{"formula": "MoO3Y", "sg": "Pnma, orthorhombic", "xc": "DFT (r2SCAN)", "net magnetic moment [μB per atom]": 0.00}
{"formula": "O7Sr3Ta2", "sg": "I4/mmm, tetragonal", "xc": "DFT (r2SCAN)", "net magnetic moment [μB per atom]": 0.00}
{"formula": "zinc-blende ZnS", "sg": "F-43m", "xc": "r2SCANh", "net magnetic moment [μB per atom]": 0.00}
{"formula": "Cs2H6Pd", "sg": "Fm-3m, cubic", "xc": "DFT (r2SCAN)", "net magnetic moment [μB per atom]": 0.00}
{"formula": "ordered BeTe0.75Se0.25", "sg": "P-4m2, tetragonal", "xc": "DFT (r2SCAN)", "net magnetic moment [μB per atom]": 0.00}
{"formula": "CeNiBi", "sg": "F-43m", "xc": "DFT (r2SCAN)", "remark": "the magnetic order is undecided", "net magnetic moment [μB per atom]": 0.33}
{"formula": "PtSb2Zr6", "sg": "P-62m, hexagonal", "xc": "DFT (r2SCAN)", "net magnetic moment [μB per atom]": 0.00}
{"formula": "GeInS3", "sg": "P-31m, trigonal", "xc": "DFT (r2SCAN)", "net magnetic moment [μB per atom]": 0.00}
{"formula": "Mn3Co4Al", "sg": "Im-3m", "xc": "DFT (r2SCAN)", "net magnetic moment [μB per atom]": 1.51}
{"formula": "L12 FePd3", "xc": "DFT (r2SCAN)", "net magnetic moment [μB per atom]": 1.11, "lab value": "saturation moment per atom = 1.09 μB (experimental moment per formula unit)"}
{"formula": "NaTe4Zr2", "sg": "P2/m, monoclinic", "xc": "DFT (r2SCAN)", "net magnetic moment [μB per atom]": 0.00}
{"formula": "MnNi2Te3", "sg": "P63/mmc, hexagonal", "xc": "DFT (r2SCAN)", "net magnetic moment [μB per atom]": 0.00}
{"formula": "BaInSb", "sg": "P3m1", "xc": "r2SCAN+rVV10", "net magnetic moment [μB per atom]": 0.00}
{"formula": "CaSnF6", "sg": "Fm-3m", "xc": "r2SCAN+rVV10", "net magnetic moment [μB per atom]": 0.00}
{"formula": "BPd4", "sg": "C2/c, monoclinic", "xc": "DFT (r2SCAN)", "net magnetic moment [μB per atom]": 0.00}
{"formula": "MgO4Pu", "sg": "Cmmm, orthorhombic", "xc": "DFT (r2SCAN)", "net magnetic moment [μB per atom]": 0.00}
{"formula": "CaMg2P2", "sg": "P-3m1", "xc": "r2SCAN+rVV10", "net magnetic moment [μB per atom]": 0.00}
{"formula": "Fe2ReAl", "sg": "Fm-3m", "xc": "DFT (r2SCAN)", "net magnetic moment [μB per atom]": 0.00}
{"formula": "SSc2Se2", "sg": "Fddd, orthorhombic", "xc": "r2SCAN+rVV10", "net magnetic moment [μB per atom]": 0.00}
{"formula": "monoclinic BLaO3", "xc": "DFT (r2SCAN)", "net magnetic moment [μB per atom]": 0.00}
{"formula": "Tl2Fe(SO4)2·6H2O Tutton salt", "xc": "r2SCAN+U", "remark": "the magnetic order is undecided", "net magnetic moment [μB per atom]": 0.13}
{"formula": "MoAlB MAB phase", "sg": "Cmcm", "xc": "DFT (r2SCAN)", "net magnetic moment [μB per atom]": 0.00}
{"formula": "Hf2Ta2C3", "sg": "R-3m", "xc": "DFT (PBEsol)", "net magnetic moment [μB per atom]": 0.00}
{"formula": "Ca2O9Sc4Sr", "sg": "R32, rhombohedral", "xc": "DFT (r2SCAN)", "net magnetic moment [μB per atom]": 0.00}
{"formula": "P2Se6Sn", "sg": "R3, rhombohedral", "xc": "r2SCAN+rVV10", "net magnetic moment [μB per atom]": 0.00}
{"formula": "NaAsS2", "sg": "P21/c", "xc": "r2SCAN+rVV10", "net magnetic moment [μB per atom]": 0.00}
{"formula": "SrZrTeO6", "sg": "P312", "xc": "DFT (r2SCAN)", "net magnetic moment [μB per atom]": 0.00}
{"formula": "Pt5Ti2V", "sg": "Ibam, orthorhombic", "xc": "DFT (r2SCAN)", "net magnetic moment [μB per atom]": 0.00}
{"formula": "Co3FeMn4", "sg": "Immm, orthorhombic", "xc": "DFT (r2SCAN)", "net magnetic moment [μB per atom]": 0.00}
{"formula": "Ga2GeO5", "sg": "Pnnm, orthorhombic", "xc": "r2SCANh", "net magnetic moment [μB per atom]": 0.00}
{"formula": "Ag2FO3P", "sg": "C2/c, monoclinic", "xc": "DFT (r2SCAN)", "net magnetic moment [μB per atom]": 0.00}
{"formula": "K2O2Pb", "sg": "P-1, triclinic", "xc": "r2SCAN+rVV10", "net magnetic moment [μB per atom]": 0.00}